Simulation summary

| Formula | Symmetry | Functional | Volume per atom [Å³ per atom] | measured |
|---|---|---|---|---|
| wolframite-type indium tantalate | - | r2SCAN meta-GGA | 12 | volume = 11.98 Å³/atom (diffraction) |
| NaReN2 | R3m | r2SCAN meta-GGA | 10 | - |
| Pd3LaSe4 | Pm-3n, no. 223 | r2SCAN+rVV10 | 22 | - |
| Sn3ThN | R-3m, no. 166 | GGA-PBE | 26 | - |
| Si5O9Br2 | R3m, no. 160 | r2SCAN meta-GGA | 22 | - |
| LiSrBr2Cl | Pnma | r2SCAN+rVV10 | 25 | - |
| Ga3CuLu | I-4m2, no. 119 | r2SCAN meta-GGA | 17 | - |
| ZnCdBaF6 | Cmcm, no. 63 | r2SCAN meta-GGA | 14 | - |
| Zn5Co4Ge3 | P4mm, no. 99 | r2SCAN meta-GGA | 14 | - |
| Be3Te2IBr | I-42d | r2SCAN meta-GGA | 25 | - |
| CaPbCl4 | C2/m | vdW-DF-cx | 30 | - |
| chalcopyrite lithium aluminum telluride | - | r2SCAN meta-GGA | 30 | - |